First-principles data

Formula & Space group & System & Method & Remark & Result & observed \\
\hline
Ca2VO4 & I4/mmm & - & MVS & - & mean density of states in a window of roughly ±0.2 eV centred on EF 0.271 states/eV per atom; spin polarization ratio near the Fermi energy 87.59 %; maximum spin magnetic moment on a single atom 0.947 μ_B & - \\
AlGa5Sb3As3 & P3m1 & - & revPBE0 & - & volume 26.2 A^3/atom & - \\
PbSiAs2 & I-42d & - & DFT (LDA) & - & volume 24.1 A^3/atom & - \\
neptunium silicide NpSi3 & P4/mmm & +2.4% biaxial strain in the (001) plane, other dimensions held & PBEsol+SOC & - & calculated energy band gap 0.00 eV & - \\
strontium gold nitride Sr8AuN4 & R-3m & +3.6% shear strain between [11-20] and [0001] & SCAN+rVV10 & - & calculated energy band gap 0.00 eV & - \\
intermetallic Hf2W7 & P-3m1 & - & DFT (LDA) & - & calculated energy band gap 0.00 eV & - \\
Cd4SSe2Te & Amm2 & at 2 GPa & hybrid DFT (HSE06) & - & calculated Eg (direct) 1.126 eV & - \\
MoNb2Se4Te2 & P3m1 & - & rVV10 & - & volume 24.8 A^3/atom & - \\
calcium nitride CaN6 & Fddd & - & LMBJ & doubtful & reciprocal of the direction-averaged inverse hole effective mass 4.000 m₀ & - \\
intermetallic V2Pd3Zn & P4/mmm & - & WC & doubtful: it includes the strain energy of another functional's geometry & formation energy from the elements -0.34 eV per atom & - \\
F (elemental fluorine) & P21/c & - & rev-vdW-DF2 & - & B0 6 GPa & - \\
intermetallic Ag5Cu4 & I4/mmm & - & EAM (force field) & - & volume 15.1 A^3/atom & - \\
Rh7Ni2 & P-31m & - & DFT (r2SCAN) & - & volume 13.2 A^3/atom & - \\
Ca2IrO4 & I4/mmm & - & r2SCAN+SOC & - & calculated energy band gap 0.00 eV & - \\
magnesium aluminum zirconium oxide MgAl2ZrO6 & P-3m1 & - & rigid-ion Morse (force field) & - & softest optical mode frequency at q = 0 (negative if unstable) 131.3 cm⁻¹ & - \\
intermetallic Ru2PtAl3 & P4/mmm & - & DFT (r2SCAN) & - & mean density of states in a window of roughly ±0.2 eV centred on EF 0.426 states/eV per atom; modulus of rigidity (Hill average) 107.7 GPa; modulus of elasticity (Hill average) 277.4 GPa; stiffness matrix element C11 327.4 GPa; stiffness matrix element C12 179.5 GPa; stiffness matrix element C13 141.8 GPa & - \\
In4Ga3P6Sb & R3m & - & DFT (r2SCAN) & - & density 4.705 g/cm3; mean nearest-neighbour distance 2.473 Å; lattice parameter a 4.110 Å; cell length c 70.64 Å; average distance from the P site to its 4 nearest neighbors 2.508 Å & - \\
Mn3PtN & P-4m2 & - & DFT (LDA) & - & stiffness matrix element C33 367.4 GPa; stiffness matrix element C44 110.1 GPa; maximum spin magnetic moment on a single atom 1.950 μ_B; magneto-crystalline anisotropy energy per atom (positive values indicate an easy axis) -0.155 meV per atom; K_MCA (> 0 for an easy axis) -2.340 MJ/m³; orbital magnetic moment of the most magnetic element 0.036 μ_B & - \\
indium aluminum chloride InAlCl6 & C2 & - & r2SCAN+rVV10 & - & absorption edge at α = 10 μm⁻¹ 4.753 eV; R(589 nm) 9.542 %; n(589 nm) 1.894; optical extinction coefficient at a wavelength of 589 nm 0.000; n(193 nm) 2.111; optical extinction coefficient at a wavelength of 193 nm 0.324 & - \\
AsSe & Cmc21 & at 4.5 GPa & r2SCAN+D3(BJ) & - & volume 20.8 A^3/atom & AsSe (P21/c) at ambient pressure: volume 26.63 Å³/atom (diffraction) \\
intermetallic Mg4AuCu2Al & C2/m & +0.75% shear strain between [100] and [010] & hybrid DFT (HSE06) & doubtful & strain energy 0.121 meV per atom; shearing stress 0.282 GPa & - \\
Co (cobalt metal) & P4132 & -1.5% biaxial strain in the (110) plane & DFT (PBEsol) & - & mean density of states in a window of roughly ±0.4 eV centred on EF 1.044 states/eV per atom; spin polarization ratio near the Fermi energy -62.38 %; maximum spin magnetic moment on a single atom 1.705 μ_B; strain energy 6.229 meV per atom; avg. in-plane stress (+ = tension) -6.459 GPa & unstrained Co (phase not stated): ordered moment 1.71 μB (for Co, net of 3d and 4s parts, neutron diffraction) \\
scheelite-type lutetium vanadate & I41/a & +0.8% biaxial strain in the (001) plane & hybrid DFT (HSE06) & - & volume 11.6 A^3/atom & unstrained LuVO4 (I41/amd): volume 12.80 Å³/atom (298 K, diffraction) \\
KNiCl3 & Pm-3m & - & hybrid DFT (HSE06) & not the ground state; doubtful & calculated energy band gap 0.00 eV & - \\